Simulation summary

Task: estimate the GW (G₀W₀@LDA) result for InGaAlP3 (space group #156) (strained +3.6% in shear between [1-100] and [0001]).
Answer: calculated smallest direct gap 1.581 eV

Task: estimate the DFT (PBE) result for AuAgSn3 (space group C2).
Answer: electronic density of states near the Fermi level (within about 0.2 eV) 0.366 states/eV per atom

Task: estimate the PW91 result for MnZnAsBr (space group P3m1) (at 4 GPa).
Answer: electronic density of states near the Fermi level (within about 0.2 eV) 0.480 states/eV per atom, Fermi velocity averaged over the Fermi surface 3.627 10⁵ m/s, spin polarization ratio near the Fermi energy -34.28 % and max. atomic spin moment m_s 3.806 μB

Task: estimate the PET-OMAD-S+D3(BJ) (machine-learned potential) result for HfPtSe4 (space group #10).
Answer: B_0 50 GPa

Q: What does DFT (PBEsol) give for silica (SiO2) (space group #5) (-3% [010] uniaxial strain, lateral dimensions fixed)?
A: The electron band mass is 0.59 m_e.
Measurements on SiO2 (amorphous) find an electron mass of 0.5 m_e (film, tunnelling effective mass, thermally grown thin oxide, Fowler-Nordheim tunnelling).

Q: What does DFT (PBEsol) give for lithium zinc phosphate (LiZnPO4) (space group #82)?
A: The mean atomic volume is 12 Å3/atom.
Experiment gives LiZnPO4 (Cc) a volume of 11.97 Å³/atom (diffraction).

Task: estimate the HSE06 hybrid DFT result for NaLiS2 (space group #194) (+2.25% (0001) biaxial strain, out-of-plane dimension fixed) (remark: doubtful: it includes the strain energy of another functional's geometry).
Answer: strain energy E_s 7.251 meV/atom

Q: What does LDA (VWN) give for Pd4GeSi (space group #12) (at p = 6 GPa)?
A: The electronic density of states near the Fermi level (within about 0.2 eV) is 0.347 states/eV per atom.

Q: What does r2SCAN+D3(BJ) give for W2SeTe3 (space group Pm) (+3% uniaxial strain along [010], other dimensions held)?
A: The electronic density of states near the Fermi level (within about 0.4 eV) is 0.229 states/eV per atom, the strain energy E_s is 9.215 meV/atom and the uniaxial tensile stress (negative in compression) is 3.870 GPa.

Task: estimate the DFT (PBE) result for Ag5PS4Cl2 (space group #38) ((010) in-plane biaxial strain of -0.8%).
Answer: longest Cl–neighbour distance in the first coordination sphere 2.661 Å and strain perpendicular to the (010) plane 0.723 %

Q: What does WC give for MgAg2 (space group Cmcm) (at 8 GPa) (remark: doubtful: this method may have relaxed the cell to another structure than the given one; without LO-TO splitting)?
A: The ω_max(Γ) is 313 cm-1.

Q: What does DFT (PBE) give for Y3Al2 (space group #136) ([001] axis strained uniaxially by -1.2%)?
A: The mean atomic volume is 26 Å3/atom.

Task: estimate the DFT (PBE) result for TiPdAgSi (space group #216).
Answer: electronic density of states near the Fermi level (within about 0.2 eV) 0.640 states/eV per atom and Fermi velocity averaged over the Fermi surface 2.585 10⁵ m/s

Q: What does DFT (PBE) give for CoZnO2 (space group #156) (NSP calculation)?
A: The electronic density of states near the Fermi level (within about 0.4 eV) is 0.823 states/eV per atom.

Task: estimate the DFT-LDA result for GeSiCSn (space group Pmm2).
Answer: electronic density of states near the Fermi level (within about 0.2 eV) 0.328 states/eV per atom and Fermi velocity averaged over the Fermi surface 7.511 10⁵ m/s

Q: What does DFT (PBEsol) give for fluorite thorium dioxide ((001) in-plane biaxial strain of +2%) (remark: doubtful)?
A: The electron band mass is 1.38 m_e.